Computed values

Ti2NbTa2C5 (R3m), N substituting for C (next to 3 Nb and 3 Ta), 6.67% N / r2SCAN / lattice constant a: 3.128 angstrom / lattice parameter c: 38.24 angstrom / average nearest-neighbor distance at the 6-coordinate dopant site: 2.297 angstrom / change in cell volume per atom: -0.045 %
YAlN<sub>2</sub> (R-3m), Mg<sub>Y</sub>, 1 in every 7 substituted / PBEsol / substitutional energy: 2.2 eV
BeZnS<sub>2</sub> (P3m1), Cl<sub>S</sub> (next to 3 Be and 1 Zn), 1-in-18 doping, with -3% equibiaxial strain parallel to (0001) / WC (remark: doubtful: it includes the strain energy of another functional's geometry) / substitutional energy: 2.5 eV
VNbO<sub>4</sub> (100) surface (I-4m2), 7.7-Å-thick slab / PBE / calculated bandgap energy: 0.0 eV
HfZrSe<sub>2</sub>Te<sub>2</sub> (Pm), 2D sheet, 1-layer / PBE+D3(BJ) / average nearest-neighbor distance ⟨d<sub>NN</sub>⟩: 2.737 angstrom / z<sub>max</sub> − z<sub>min</sub> of the atomic positions: 3.393 angstrom / lattice constant a: 3.821 angstrom / b: 6.608 angstrom
TiNbRu2 (Fm-3m), (110) surface, 6.6 Å film / r2SCAN (remark: doubtful) / density of states within about 0.2 eV of the Fermi energy: 0.612 states/eV per atom
Si2CGe (Pmn21), neutral Si-on-C antisite, 32-atom cell, from the pure elements / r²SCAN+D3(BJ) (remark: doubtful: it includes the strain energy of another functional's geometry) / E<sub>form</sub>: 0.1 eV
cristobalite-type boron phosphate (I-4), Si<sub>B</sub>, 1 in every 5 substituted / r2SCAN / lattice constant a: 4.569 angstrom / lattice parameter c: 6.584 angstrom / average nearest-neighbor distance at the 4-coordinate dopant site: 1.762 angstrom / change in cell volume per atom: 8.792 %
corundum-type indium(III) oxide (0001) surface (R-3c), 4.8-Å-thick slab / HSE06@PBE / electron affinity (EA): 4.0 eV [measured: In2O3 (Ia-3): electron affinity 4.5 eV]
CoFe, (110) film, about 12 Å thick, with Ti for the outermost Fe / PBE / work function φ: 4.2 eV
BAs (P63/mmc), sheet, 4 layers / rev-vdW-DF2 / electron affinity (EA): 5.1 eV
HfSnS<sub>2</sub>Se<sub>2</sub>, 2D sheet / PBE (remark: doubtful) / density of states within about 0.4 eV of the Fermi energy: 0.136 states/eV per atom
Cu<sub>3</sub>TaSe<sub>3</sub>S (R3m) / LDA (remark: doubtful: it includes the strain energy of another functional's geometry) / enthalpy of mixing ΔH<sub>mix</sub> from the P-43m end members Cu<sub>3</sub>TaS<sub>4</sub> and Cu<sub>3</sub>TaSe<sub>4</sub>: -4.211 meV per atom
ScCu2 (I4/mmm), Pt substituting for Cu, 1 in 18 / r2SCAN (remark: doubtful: it includes the strain energy of another functional's geometry) / substitutional energy: -1.8 eV
Ga4Te2SeS (P3m1), Sn substituting for Ga (site 4 of 4), 1 in 16 / PBE+rVV10L (remark: doubtful: it includes the strain energy of another functional's geometry) / substitutional energy: 1.0 eV
germanium / PBEsol / atomic volume: 23 Å^3/atom [measured: volume 22.64 Å³/atom (298 K, diffraction)]
GeSi<sub>2</sub>N<sub>4</sub> (P2<sub>1</sub>/m) / PET-OMAD-S (machine-learned potential) / atomic volume: 11 Å^3/atom
Cd6SeSTe4 (No. 8) / r2SCAN / formation energy from the elements: -0.6 eV per atom
hafnia (100) surface (P4<sub>2</sub>/nmc), 8.9-Å-thick slab / PBEsol / E<sub>vac</sub> − E<sub>VBM</sub>: 5.1 eV
Cr<sub>2</sub>AlAs (P2<sub>1</sub>) / SevenNet-l3i5 (machine-learned potential) / wavenumber of the lowest-lying optical phonon at the Brillouin zone centre (negative if imaginary): 94.84 cm^-1
CrAlB<sub>3</sub> (010) surface (Cm), 5.9-Å-thick slab / PET-OMat-S (machine-learned potential) / specific surface energy: 2.3 J m⁻²
BN (P-6m2), sheet, 3 layers / rVV10 / electron affinity (EA): 1.4 eV [measured: BN (cubic, F-43m): electron affinity -0.3 eV]
TaNb<sub>3</sub>V<sub>2</sub>N<sub>6</sub> (P3m1), W<sub>Nb</sub> (site 2 of 3), 16.7% W-doped / LDA / density of states within about 0.4 eV of the Fermi energy: 0.222 states/eV per atom
hexagonal tungsten carbide (P-6m2), neutral B<sub>i</sub>, biaxially strained by -1.5% in the (0001) plane, cell of 36 atoms / PBEsol / largest host-atom relaxation distance: 0.060 angstrom